First-principles data

* AlInCaSe<sub>4</sub> (I-4), -2% biaxial strain parallel to (100): r2SCAN meta-GGA mean atomic volume 28.5 A^3/atom
* MgNi4Ga3 (R-3m): r2SCAN meta-GGA mean atomic volume 12.3 A^3/atom
* Al<sub>3</sub>NiPt<sub>2</sub>Hf<sub>3</sub> (P-62m): MS-PBEl mean atomic volume 16.7 A^3/atom
* Pd<sub>3</sub>HfSi<sub>4</sub> (Pm): DFT (PBEsol) mean atomic volume 15.9 A^3/atom
* CSe<sub>2</sub> (P4<sub>2</sub>/mnm), initial symmetry P42/mnm: rVV10 mean atomic volume 29.4 A^3/atom
* Ni<sub>10</sub>Pd<sub>4</sub>CoFe (C2/m), under uniaxial strain of -0.5% in the [010] direction: DFT (PBEsol) mean atomic volume 11.7 A^3/atom
* Nb<sub>5</sub>Ta<sub>2</sub> (I4/mmm), -2% biaxial strain parallel to (001): DFT (PBEsol) mean atomic volume 17.2 A^3/atom
* scheelite-type WPbO<sub>4</sub>, under uniaxial strain of +0.5% in the [001] direction: HSE06 hybrid DFT mean atomic volume 15.3 A^3/atom; vs experiment: unstrained WPbO4 (I41/a): volume 15.04 Å³/atom (290 K, diffraction)